1. orthorhombic PbBrCl in Cmmm: GGA-PBEsol mean electron effective mass 0.31 electron masses
2. orthorhombic PtAgCuAl in Pmmm: GGA-PBEsol density of states within about 0.2 eV of the Fermi level 0.374 states/eV per atom, mean Fermi velocity 7.044 10⁵ m/s, shear modulus (Hill average) 50.49 GPa, Young's modulus (Hill average) 137.9 GPa, Poisson's ratio (Hill average) 0.365, longitudinal speed of sound in a polycrystal 4.544 km/s
3. cubic HfSiO₄ in F-43m, ε_[110] = +1.2%, uniaxial: HSE calculated smallest direct gap 6.266 eV
4. LiAgAl2Se4 in I-4: r²SCAN bulk modulus 48 GPa
5. tetragonal InAl₄PSb₄ in I-4, at a pressure of 1 GPa: TASK calculated smallest direct gap 2.337 eV
6. Mg2Pt10As3P in C2, on the lattice of Mg2Ni10As3P: HSEsol density of states within about 0.4 eV of the Fermi level 0.262 states/eV per atom
7. Y5ScPt3Pd3 in Imm2: r²SCAN density 9.340 g/cm³, mean distance to the nearest neighbour 2.920 Å, lattice constant a 4.876 Å, lattice constant b 14.64 Å, lattice constant c 6.943 Å, mean distance from the Pt site to its 14 nearest neighbours 3.194 Å
8. monoclinic Cu₂CdGeSe₂Te₂ in C2: r²SCAN formation energy -0.32 eV per atom
9. AlB2-type TaB₂: r²SCAN formation energy -0.66 eV per atom [lab value: formation enthalpy -189 kJ/mol (at 298 K, by fluorine bomb calorimetry)]
10. rhombohedral ScCo₂TaO₆ in R3: GGA-PBEsol (remark: doubtful: the cells may be in different spin or electronic states, so their differences needn't come from the stated change) volume 10.3 Å³ per atom
11. double perovskite Ba₂CaReO₆ in I4/m: SCAN+rVV10 formation energy -2.82 eV per atom
12. tetragonal AgIn₃Sb₃ in I4mm: vdW-DF-cx (remark: doubtful: it includes the strain energy of another functional's geometry) formation energy 0.12 eV per atom
13. rhombohedral Sr₂BiI in R-3m: rev-vdW-DF2 calculated band gap 0.95 eV
14. tetragonal ErAuAg in I4mm: MACE-MPA-0 (machine-learned potential) shear modulus (Hill average) 40.16 GPa, Young's modulus (Hill average) 104.9 GPa, elastic constant C11 117.8 GPa, elastic constant C12 69.01 GPa, elastic constant C13 66.79 GPa, elastic constant C33 185.1 GPa
15. RbVCl6 in C2/m: r²SCAN volume 29.1 Å³ per atom
16. cubic SiBr₄ in I-43m: M06-2X calculated band gap 8.05 eV